DFT results

PBEsol run on ordered Sn0.5Ge0.5 in P63mc, #186, -2.4% uniaxial strain along [0001] (remark: without LO-TO splitting) finished: highest zone-center phonon = 233 cm⁻¹
PET-MAD-S 1.6+D3(BJ) (machine-learned potential) run on ordered RuGe0.75Sn0.25 in R3, #146 finished: lowest optical phonon at the zone centre (negative if imaginary) = 101.7 cm⁻¹
MS2 run on ZrW3O8 in P1, #1, on the lattice of Hf3ZrO8 finished: density of states within about 0.4 eV of the Fermi level = 0.576 states/eV per atom
r2SCAN run on NaBiO3 in R3c, #161, started as R3c (remark: doubtful) finished: hole mass (harmonic mean over directions) = 6.275 m_e
PET-MAD-S 1.6 (machine-learned potential) run on TiRe in Cmmm, #65 finished: volume = 15.2 Å³ per atom; vs observed: TiRe (Pm-3m): volume 15.16 Å³/atom (diffraction)
rev-vdW-DF2 run on ZrPtS4 in P2/m finished: hole mass (harmonic mean over directions) = 0.568 m_e
LDA run on ordered Cd0.5Zn0.5O in R3m, #160, +3% biaxial strain in the (10-10) plane (remark: without LO-TO splitting) finished: highest zone-center phonon = 542 cm⁻¹
MACE-MPA-0+D3(BJ) (machine-learned potential) run on TiSnS3Se in P3m1, #156, +1.6% biaxial strain in the (0001) plane finished: energy relative to the unstrained cell = 5.107 meV/atom, mean in-plane stress, positive in tension = 2.308 GPa
PBEsol run on Ta3Te2Se in P-6m2, #187 finished: density of states within about 0.2 eV of the Fermi level = 0.794 states/eV per atom
WC run on rhombohedral LiNbO3 in R3c, #161, +3% biaxial strain in the (11-20) plane finished: computed band gap = 3.30 eV; vs observed: unstrained LiNbO3 (R3c): band gap 4.0 eV (approximate)
PBEsol run on GeZr3O8 in P-4m2 finished: formation energy = -2.96 eV per atom
PBE+U run on BaMn2P2O8 in P-3, #147 finished: magnetic moment = 0.00 μB per atom
HSE06 run on PTeAsSe2, nanosheet (remark: doubtful: the step to a band edge, which was taken from another method's bands, may not hold here) finished: electron affinity = 4.53 eV
AM05 run on Hg2SSe in P-4m2 finished: volume = 26.7 Å³ per atom
HSE06@PBE run on BaAl2HfO6 in P4/mmm, at 6 GPa finished: computed band gap = 3.83 eV
PBEsol run on Ga3AlB2N6 in Cm, at 4 GPa finished: computed smallest direct gap = 2.923 eV
PBEsol run on GeSe, nanosheet finished: mean in-plane Young's modulus of the sheet = 46.97 N/m
SevenNet-l3i5 (machine-learned potential) run on ScTaGa2As2 in F222, #22 finished: bulk modulus = 122 GPa
PBE run on YIn2AlN4 in Pmm2, #25 finished: volume = 12.5 Å³ per atom
r2SCAN run on rutile SnO2 in P42/mnm, at 5 GPa finished: volume = 11.8 Å³ per atom; vs observed: SnO2 (P42/mnm) at ambient pressure: volume 11.92 Å³/atom (diffraction)
PBEsol run on Co2AgAu in P-6m2, #187, +1.5% uniaxial strain along [1-100] finished: lattice constant a = 2.737 Å, lattice constant c = 17.52 Å, density = 12.49 g/cm³, mean distance to the nearest neighbour = 2.686 Å, shortest distance from Co to its first shell of neighbours = 2.682 Å, longest distance from Co to its first shell of neighbours = 2.737 Å
EAM (force field) run on D0a TaNi3, -1.2% uniaxial strain along [010] finished: energy relative to the unstrained cell = 1.597 meV/atom, uniaxial stress, positive in tension = -3.636 GPa
PET-OMat-S (machine-learned potential) run on half-Heusler TiNiSi finished: formation energy = -0.75 eV per atom
PBE run on VNBr in Cmmm, #65, at 6 GPa finished: volume = 14.5 Å³ per atom
SevenNet-0 (machine-learned potential) run on AuCuSn8 in C222, +1% uniaxial strain along [010], other dimensions held finished: energy relative to the unstrained cell = 0.429 meV/atom, uniaxial stress, positive in tension = 0.532 GPa
PBEsol run on Ru2CoIrSi8 in R3m, at 12 GPa finished: density of states within about 0.4 eV of the Fermi level = 0.372 states/eV per atom
HSE06 run on Cs4BiSbCl12 in P-3m1, #164 finished: computed smallest direct gap = 1.579 eV
PBE run on Sn2GeSeTe2 in P3m1 finished: computed smallest direct gap = 0.364 eV
PBE run on rock-salt InN finished: volume = 13.0 Å³ per atom; vs observed: InN (P63mc): volume 15.39 Å³/atom (diffraction)
RPBE run on NbV2MoO6 in R3, #146 (remark: doubtful) finished: largest spin moment on one atom = 1.361 μB
LDA run on L12 Fe3Pt, +2% uniaxial strain along [001] finished: density of states within about 0.2 eV of the Fermi level = 1.360 states/eV per atom, spin polarisation near the Fermi level = -15.47 %, largest spin moment on one atom = 2.403 μB; vs observed: unstrained Fe3Pt (Pm-3m): ordered moment 2.7 μB (for Fe)
PET-OMAD-S (machine-learned potential) run on K2BrI in P4/mmm finished: volume = 39.3 Å³ per atom